Computed values

formula & space group & system & theory & remark & result & experimental value \\
\hline
Co4 Mg1 Si2 & P4$_{2}$/mnm & - & DFT-r2SCAN & - & average volume per atom 12 Å³ per atom & - \\
magnesium tungsten oxide & C2/m & - & DFT-r2SCAN & - & B$_{0}$ 94 GPa & MgWO4 (wolframite, P2/c): bulk modulus = 160 GPa (powder, high-pressure x-ray diffraction) \\
Li6 O4 Zn1 & Cmcm & - & DFT-r2SCAN & - & average volume per atom 9 Å³ per atom & - \\
cesium auride & Cmmm & - & r2SCAN+rVV10 & - & calculated density 7.56 g/cm^3; E$_{coh}$ per atom 2.60 eV atom⁻¹ & CsAu (CsCl type, Pm-3m): density = 7.065 g/cm³ \\
Ba2 Hf4 La1 O12 Tl1 & Pm & - & DFT-r2SCAN & - & net magnetization 0.0 μB/atom & - \\
Li1 Nb1 S1 Se1 & P6$_{3}$mc & - & DFT-HSE06 & - & calculated VBM–CBM gap 1.1 eV & - \\
rhombohedral BaBiO3 & R-3 & - & DFT-HSE06 & - & calculated VBM–CBM gap 0.8 eV & - \\
In3AlAs4 & P-43m & - & r2SCAN+rVV10 & - & B$_{0}$ 64 GPa & - \\
nickel gallate & P2$_{1}$/m & - & r2SCAN+U & - & average volume per atom 10 Å³ per atom & - \\
B1 Mn8 Pt7 & I4/mmm & - & DFT-r2SCAN & - & net magnetization 0.0 μB/atom & - \\
ZrGeO4 & I41/a & - & DD-r2SCANH with spin-orbit coupling & - & calculated VBM–CBM gap 6.7 eV & - \\
Ca4 O5 Pb1 & C2/m & - & DFT-HSE06 & - & calculated direct gap E$_{g}$^dir 3.62 eV; calculated energy gap including spin-orbit interaction 3.40 eV; calculated density 5.09 g/cm^3; decomposition energy (negative if stable) 72 meV atom⁻¹ & - \\
Co4GeAs3 & Pm & - & DFT-r2SCAN & - & shear modulus G 96 GPa; Young's modulus (Y) 242 GPa & - \\
Pb3ZrTi2O12 & P2/c & - & DD-RSH-CAM with spin-orbit coupling & - & calculated difference between the lowest direct and fundamental band gaps (E$_{dir}$ − E$_{g}$) in DD-RSH-CAM 0.00 eV & - \\
Cu10Sb3 & P63/m & - & DFT-r2SCAN & - & average volume per atom 14 Å³ per atom & - \\
Cr1 O12 Sc7 (1 1 $\bar{1}$) & C2/c & - & DFT-r2SCAN & - & adsorption energy of the undissociated H$_{2}$ molecule with the r²SCAN meta-GGA -0.13 eV & - \\
Ga1 Na1 Te2 & I4/mcm & - & DFT-HSE06 & - & calculated direct gap E$_{g}$^dir 1.10 eV; calculated energy gap including spin-orbit interaction 0.83 eV & - \\
olivine LiFeAsO4 & Pnma & - & r2SCAN+U & - & calculated VBM–CBM gap 2.1 eV & - \\
Cs1 Hf4 N1 O7 & P4$_{2}$/m & - & DFT-r2SCAN & - & formation energy per atom -3.3 eV atom⁻¹ & - \\
La2 N1 O1 (0 0 1) & P4/mmm & - & DFT-r2SCAN & - & surface formation energy 0.8 J/m^2 & - \\
Al2 As2 Ca4 Se3 & R$\bar{3}$m & - & DFT-r2SCAN & - & calculated VBM–CBM gap 1.0 eV & - \\
Mn3 Os2 Si1 & Immm & - & DFT-r2SCAN & - & net magnetization 0.0 μB/atom & - \\
thorium molybdate (0 0 1) & P2$_{1}$2$_{1}$2$_{1}$ & - & DFT-r2SCAN & - & surface formation energy 0.4 J/m^2 & - \\
Bi3 Lu5 S12 (0 0 1) & P2$_{1}$/m & - & band alignment in G0W0 (on r2SCAN's bands) & - & IP (G0W0, most stable surface) 7.71 eV; electron affinity from one-shot GW 4.93 eV & - \\
O3-NaScO$_{2}$ & - & - & DFT-r2SCAN & - & calculated density 3.56 g/cm^3; decomposition energy (negative if stable) -195 meV atom⁻¹; E$_{coh}$ per atom 5.81 eV atom⁻¹ & - \\
Be1 C1 N2 & P$\bar{1}$ & - & DFT-r2SCAN & - & formation energy per atom -0.5 eV atom⁻¹ & - \\
Mg2 O12 Sr4 Te1 W1 (2 1 $\bar{1}$) & P$\bar{1}$ & - & r2SCAN+rVV10 & perhaps lowered by a distortion & surface formation energy 1.5 J/m^2 & - \\
Li7SrCo10Al12 & Amm2 & - & DFT-r2SCAN & - & maximum atomic magnetic moment μ$_{max}$ 0.75 Bohr magnetons; saturation magnetisation μ_0M_s 0.00 T; absolute spin polarisation at the Fermi level 0.00 % & - \\
Cs7 Pd12 S16 & Pmm2 & - & DFT-r2SCAN & - & formation energy per atom -0.8 eV atom⁻¹ & - \\
Au1 Bi9 Nb4 O36 W4 (0 1 0) & Pm & on: cation & DFT-r2SCAN & - & E$_{ads}$(H$_{2}$O) on a metal or metalloid ion -0.87 eV; E$_{ads}$(NH$_{3}$) on a metal or metalloid ion -0.98 eV; adsorption energy difference (H$_{2}$O minus NH$_{3}$) at a metal or metalloid cation site 0.11 eV & - \\
Ba11 Sb4 Te5 & Cc & - & DFT-HSE06 & - & calculated direct gap E$_{g}$^dir 1.43 eV; calculated energy gap including spin-orbit interaction 1.34 eV & - \\
O5 Sb1 Ta1 & P2$_{1}$/c & - & DFT-HSE06 & - & calculated direct gap E$_{g}$^dir 4.55 eV; calculated energy gap including spin-orbit interaction 4.54 eV & - \\